Calculated properties

Q: What does r2SCAN give for Hf5NbC6 (C2/m) (-2% biaxial strain in the (001) plane)?
A: The cell parameter a is 16.58 Å, the unit-cell edge length b is 3.191 Å, the c is 5.677 Å, the theoretical density is 12.36 g cm⁻³, the mean distance to the closest neighbouring atom is 2.266 Å and the shortest bond length from C to its first coordination sphere is 2.247 Å.

Task: estimate the LDA result for orthorhombic MoMnO4 (Cmmm, #65) (under biaxial strain of +1% in the (010) plane).
Answer: cell parameter a 6.449 Å, unit-cell edge length b 6.528 Å, c 2.810 Å, theoretical density 6.032 g cm⁻³, mean distance to the closest neighbouring atom 1.892 Å and shortest bond length from Mo to its first coordination sphere 1.942 Å
When unstrained MoMnO4 (monoclinic, C2/m) is measured, the density is 4.05 g/cm³ (298 K).

Q: What does PBEsol give for tetragonal VBiPb2O6 (P4/mmm, #123) (remark: not the ground state)?
A: The cell parameter a is 4.157 Å, the c is 8.117 Å, the theoretical density is 9.120 g cm⁻³ and the mean distance to the closest neighbouring atom is 2.116 Å.

Task: estimate the LDA result for orthorhombic VMnO4 (Cmcm, #63) (uniaxial [100] strain of +3%).
Answer: cell parameter a 5.649 Å, unit-cell edge length b 8.002 Å, c 5.595 Å, theoretical density 4.462 g cm⁻³, mean distance to the closest neighbouring atom 1.743 Å and shortest bond length from Mn to its first coordination sphere 1.855 Å

Task: estimate the r2SCAN result for trigonal TiSiC2 (P3m1, #156).
Answer: cell parameter a 3.188 Å, c 21.29 Å, theoretical density 3.545 g cm⁻³ and mean distance to the closest neighbouring atom 1.933 Å

Task: estimate the rev-vdW-DF2 result for WMoSe3Te (P3m1) (-1.5% uniaxial strain along [1-100]).
Answer: cell parameter a 3.324 Å, c 26.71 Å, theoretical density 8.295 g cm⁻³, mean distance to the closest neighbouring atom 2.567 Å, shortest bond length from W to its first coordination sphere 2.539 Å and largest W–ligand distance in the first coordination shell 2.720 Å

Task: estimate the r2SCAN result for PdAu2In3 (Cmmm) (-3% biaxial strain in the (100) plane).
Answer: cell parameter a 9.808 Å, unit-cell edge length b 14.05 Å, c 3.676 Å, theoretical density 11.08 g cm⁻³, mean distance to the closest neighbouring atom 2.735 Å and shortest bond length from In to its first coordination sphere 2.699 Å

Task: estimate the PBE result for Li2TaNbO6 (Cm).
Answer: cell parameter a 5.722 Å, unit-cell edge length b 5.553 Å, c 7.960 Å, theoretical density 5.043 g cm⁻³, mean distance to the closest neighbouring atom 1.912 Å and lattice angle β of the conventional cell 92.28 deg

Task: estimate the rev-vdW-DF2 result for monoclinic Sn2Ge2Se3Te (Pm, #6) (under biaxial strain of -0.75% in the (001) plane).
Answer: cell parameter a 4.598 Å, unit-cell edge length b 4.056 Å, c 11.45 Å, theoretical density 5.812 g cm⁻³, mean distance to the closest neighbouring atom 2.688 Å and shortest bond length from Ge to its first coordination sphere 2.594 Å

Q: What does PBE give for cubic AlNi12Co10C6 (Fm-3m, #225)?
A: The cell parameter a is 10.32 Å.

Task: estimate the PBEsol result for monoclinic VNb2WO8 (Pm, #6) (uniaxial [100] strain of +3%).
Answer: cell parameter a 4.962 Å, unit-cell edge length b 2.840 Å, c 9.445 Å, theoretical density 6.844 g cm⁻³, mean distance to the closest neighbouring atom 1.976 Å and shortest bond length from O to its first coordination sphere 1.910 Å

Task: estimate the PBEsol result for low-temperature Sn2Ni3 (under biaxial strain of -2% in the (001) plane).
Answer: cell parameter a 6.919 Å, unit-cell edge length b 5.044 Å, c 8.211 Å, theoretical density 9.585 g cm⁻³, mean distance to the closest neighbouring atom 2.480 Å and shortest bond length from Ni to its first coordination sphere 2.445 Å
Experimentally, Sn2Ni3 (Pnma) has a = 7.121, b = 5.193, c = 8.145 Å (powder XRD, on the paper's own axes).